Computed values

MoTe2, 2D form / PET-MAD-S 1.6 (machine-learned potential) / average in-plane Young's modulus of the sheet: 85.01 N/m
Ni in Im-3m, at 5 GPa / LDA / cell parameter a: 2.701 Å / mass density: 9.893 g cm⁻³ / avg. NN distance r_NN: 2.339 Å / minimum first-shell distance around Ni: 2.339 Å / distance from nickel to the furthest atom in its first coordination sphere: 2.339 Å / volumetric strain: -1.851 % [expt.: Ni (Fm-3m) at ambient pressure: density = 8.902 g/cm³ (99.95% pure); Ni (Im-3m): a = 2.82 Å (film, 3.5 nm, grazing-angle XRD)]
ZrTiO4 in Cmmm, #65, (100) in-plane biaxial strain of +1.6% / GGA-PBE / lowest optical phonon frequency at Γ (imaginary shown as negative): -264.2 cm^-1 / average electronic part of the relative permittivity: 6.503 / orientationally averaged refractive index in the long-wavelength limit: 2.550 [expt.: ZrTiO4 (Pbcn): refractive index = 2.2 (film, at 500 nm)]
TaCoAl2 in I-4m2, #119 / GGA-PBEsol / average volume per atom: 14.1 Å³/atom
TaNbMoP3 in P3m1, #156, (0001) in-plane biaxial strain of +2% / GGA-PBEsol / ε_⊥ (normal to the (0001) plane): -1.506 %
NiAgIn3 in P3m1 / LAK / density of electronic states g(E) within roughly 0.2 eV on either side of the Fermi level: 0.236 states/eV per atom
Al2AsSb in Pmn2_1, #31, -4.5% axial strain in the [010] direction / GLLB-SC (remark: doubtful) / m_e*: 0.33 m_e
RbKRhF6 in F-43m, #216, +1.5% axial strain along [001] at fixed cross-section / GGA-PBEsol / avg. NN distance r_NN: 2.160 Å / minimum first-shell distance around Rb: 2.977 Å / distance from rubidium to the furthest atom in its first coordination sphere: 2.997 Å